DFT results

formula & symmetry & case & experiment & functional & remark & result \\
\hline
ordered Ba$_{0.5}$Sr$_{0.5}$ZrO$_3$ & P4/mmm & - & - & PBE0@PBE & - & computed smallest direct gap 6.096 eV \\
O$_4$Pt$_3$Zn & Pm$\bar{3}$n & - & - & DFT-PBE & - & density 12.20 g/cm³; mean distance to the nearest neighbour 2.106 Å; lattice constant a 5.794 Å; mean distance from the Pt site to its 4 nearest neighbours 2.049 Å \\
D022 TaAl3 & I4/mmm & - & - & PW91 & doubtful: differences from other cells or methods may come from unequal k-meshes, smearings or other settings; without LO-TO splitting & highest zone-center phonon 353 cm⁻¹ \\
O$_6$Si$_2$Ti & C222 & cell parameters taken from SnSi$_2$O$_6$ & - & DFT-PBE & - & electron effective mass 2.89 electron masses \\
ordered CuIn$_{0.5}$Al$_{0.5}$O$_2$ & P$\bar{3}$m1 & - & - & SevenNet-0 (machine-learned potential) & - & elastic constant C44 17.09 GPa \\
silver chromite & C2/m & +1.5% isotropic strain within the (010) plane & unstrained AgCrO2 (delafossite type, R-3m): density 6.63 g/cm³ & DFT-PBEsol & - & lattice constant a 5.058 Å; lattice constant b 2.934 Å; lattice constant c 6.528 Å; density 6.783 g/cm³; mean distance to the nearest neighbour 2.015 Å; shortest distance from Cr to its first shell of neighbours 1.976 Å \\
perovskite potassium magnesium fluoride & Pm$\bar{3}$m & - & static permittivity 5.39 (single crystal, infrared reflectivity at room temperature) & DFT-r2SCAN & - & static dielectric constant 6.2 \\
Ge2SSe & Pmn21 & at 4.5 GPa & - & rVV10 & - & volume 21.1 Å³ per atom \\